Crystal  Symmetry  experiment  Functional  Calculated band gap [eV]
C6H4BO2Cl  #15  -  HSE  4.51
Na3Ca2US6  #12  -  r²SCAN  1.53
γ-GaSe  R3m  band gap 2.0 eV  GW (G0W0 from r²SCAN)  2.21
C26H22Cu3N8O10  #2  -  HSE  2.56
C12H10N2O3  #2  -  HSE  2.96
K3LiCr2Cl9  #164  -  HSE  0.55
Ba2AmS6  #137  -  HSE  0.81
Na3CeF8  #221  -  HSE  0.00
Zr4N3  #139  -  r²SCAN  0.00
Rb2RuBr2Cl4  I4/mmm  -  HSE  1.59
NaCl-type gadolinium bismuthide  -  -  HSE  0.00
BaAg2GaAl  #44  -  r²SCAN  0.00
FePt3Sb8  #10  -  r²SCAN  0.00
Cs2Pb2TeSe2  C2/m  -  HSE  0.78
Ca3Mn2Si4O14  #15  -  HSE  3.78
Ba2Sb2Te  #139  -  HSE  0.00